Computed values

Sc₅P₄Sb in #166 by HSE06 hybrid DFT (remark: doubtful: it includes the strain energy of another functional's geometry) => ΔE_f -1.57 eV per atom
K2BaTa2O7 in I4/mmm, on the lattice of K2SrTa2O7 by GGA-PBEsol => m_e* 0.42 m_e
CaLa₂HfO₆ in #187 by AM05 => m_e* 0.79 m_e
SiO₂ in #19, (001) plane strained biaxially by -1% by GGA-PBEsol => calculated energy gap 5.57 eV; vs experiment: unstrained SiO2 (phase not stated): band gap = 9.0 eV (300 K)
In₇Te₁₀ in #155, at p = 4.5 GPa by SevenNet-l3i5 (machine-learned potential) => atomic volume 32.1 Å³/atom; vs experiment: In7Te10 (R32) at ambient pressure: volume = 35.52 Å³/atom (diffraction)
Sc₂CoAl in #123 by DFT-LDA => c13 88.79 GPa, c33 110.7 GPa, c44 63.01 GPa, max. atomic spin moment m_s 0.000 μ_B, Poisson's ratio ν_H in the Hill approximation 0.319, polycrystalline longitudinal elastic wave velocity v_l 5.976 km s⁻¹
ZrSnSi2O8 in I-4 by HSE06+BSE => electron–hole binding energy of the lowest direct excitonic state 0.626 eV, spectral position of the lowest-energy bright exciton 4.191 eV, E_onset (α = 10 μm⁻¹) 4.098 eV, R at 589 nm 11.99 %, refractive index at a wavelength of 589 nm 2.059
C₂H₄N₂Se₂ in #14, at p = 0.5 GPa by r2SCAN+D3(BJ) => calculated min. direct gap 1.935 eV
ScBiS₃ in #2 by SevenNet-l3i5 (machine-learned potential) => ΔE_f -1.09 eV per atom
Co₃CuAl₃ in #160, +1.5% [0001] uniaxial strain by PBEsol+DMFT => max. long-lived d moment (PM state) 1.100 μ_B, largest instantaneous d-shell magnetic moment 1.701 μ_B, quasiparticle mass enhancement 2.460
Hf₃C₂N in #164 by PET-OMat-S (machine-learned potential) => atomic volume 12.3 Å³/atom
Mn₄Sb₂AsP in #164 by r2SCAN meta-GGA => electronic DOS in a window of about ±0.2 eV centered on the Fermi energy 0.302 states/eV per atom, spin polarization P close to the Fermi level 9.79 %, shear modulus (VRH average) 34.41 GPa, Young's modulus E in the Hill approximation 90.47 GPa, c11 126.2 GPa, c12 59.48 GPa
PtCuF₄ in #71, +3% [100] uniaxial strain by r2SCAN meta-GGA => lattice parameter a 2.997 angstrom, b lattice parameter 6.928 angstrom, lattice constant c 7.747 angstrom, mass per unit volume 6.909 g cm⁻³, mean nearest-neighbour distance 1.941 angstrom, minimum first-shell coordination distance d_min of Pt 1.976 angstrom
Cu3Au-type Ni₃Sn, (001) plane strained biaxially by -1% by OFR2 (remark: doubtful: the average over energy may be far from the value at the Fermi level itself, and can even change the other way) => electronic DOS in a window of about ±0.2 eV centered on the Fermi energy 0.670 states/eV per atom
VAg₅ in #10, at p = 3 GPa by PBEsol+DMFT => max. long-lived d moment (PM state) 3.484 μ_B, largest instantaneous d-shell magnetic moment 3.621 μ_B
D019 Fe₃Ga, (0001) plane strained biaxially by +1.5% by CHGNet 0.3.0 (machine-learned potential) => atomic volume 12.3 Å³/atom; vs experiment: unstrained Fe3Ga (Pm-3m): volume = 12.67 Å³/atom (diffraction)